β-NiZn (space group Pm-3m)
functional: PET-OMat-S (machine-learned potential)
volume: 12 A^3/atom
expt.: volume 12.30 Å³/atom (diffraction)

cubic Ba4Se3O (space group Pm-3m)
functional: PBEsol
enthalpy of formation: -2.0 eV atom⁻¹

In3GaS4, sheet, -0.5% biaxial strain in its plane
functional: PBE
effective mass of electrons: 0.26 m_e

beta-MoGe2 (space group I4/mmm), -1% biaxial strain in the (001) plane
functional: PBEsol
strain component in the direction normal to (001): 0.508 %

monoclinic CuRhCo6Ta4 (space group Cm)
functional: PBEsol
volume: 13 A^3/atom

monoclinic Sr3Si2As4 (space group C2/c)
functional: LAK
enthalpy of formation: -0.9 eV atom⁻¹

trigonal Cd2BaP2 (space group P-3m1)
functional: r2SCAN
B0: 57 GPa

rhombohedral Al3YO6 (space group R3), on the lattice of InAl3O6
functional: LDA
calculated min. direct gap: 5.364 eV

elpasolite Cs2LiYCl6 (space group Fm-3m)
functional: HSE06
calculated band gap Eg: 6.4 eV
expt.: band gap 7.5 eV (estimate from optical spectroscopy)

tetragonal FeNi (space group P4/nmm), -2% biaxial strain in the (110) plane
functional: PBEsol
net magnetic moment μ: 1.6 μB per atom
expt.: unstrained FeNi (alloy, Fm-3m): saturation moment per atom 1.64 μB (magnetic induction)

wurtzite AlN (space group P6_3mc), -1.6% uniaxial strain along [0001]
functional: r2SCAN
direction-averaged hole mass mh (harmonic mean): 0.696 m_e
strain energy per atom: 2.937 meV per atom
uniaxial stress σ (positive in tension): -5.346 GPa

BePO3, 2D sheet
functional: PBE
ionization potential: 6.6 eV

orthorhombic SrSbBr (space group Fmmm)
functional: PBE
DOS near EF (about ±0.2 eV): 0.540 states/eV per atom

tetragonal ZrSiTe (space group P4/nmm), +1% biaxial strain in the (100) plane
functional: PET-OMat-S+D3(BJ) (machine-learned potential)
remark: without LO-TO splitting
ω_max(Γ): 340 1/cm

Ge3N4 (space group I-43d)
functional: r²SCAN+rVV10
remark: doubtful
direction-averaged hole mass mh (harmonic mean): 1.477 m_e

rocksalt TiC (space group Fm-3m)
functional: PBE
remark: without LO-TO splitting
ω_max(Γ): 514 1/cm

tetragonal AgKO (space group I4/mmm)
functional: HSE06@PBE
calculated min. direct gap: 3.002 eV

monoclinic NiRbSO4 (space group P2_1)
functional: r2SCAN
largest atomic spin magnetic moment: 0.990 μB

Zr6NiTe2 (space group P-62m)
functional: SCAN
DOS near EF (about ±0.2 eV): 0.525 states/eV per atom

tetragonal AlFeLa2O6 (space group P4/mmm)
functional: MACE-MPA-0 (machine-learned potential)
minimum optical phonon frequency ω_min at the Γ point (imaginary modes negative): 47.79 1/cm

CrCl3, sheet, +2% biaxial strain in its plane
functional: LDA
ionization potential: 6.5 eV

trigonal Si2GeSn (space group P3m1)
functional: PET-OMat-S (machine-learned potential)
enthalpy of formation: 0.1 eV atom⁻¹

rhombohedral AlYO3 (space group R32), +1.2% uniaxial strain along [1-100]
functional: MACE-MPA-0 (machine-learned potential)
strain energy per atom: 1.133 meV per atom
uniaxial stress σ (positive in tension): 2.570 GPa

Si5C3 (space group Pm), at 3 GPa
functional: LAK
calculated band gap Eg: 0.0 eV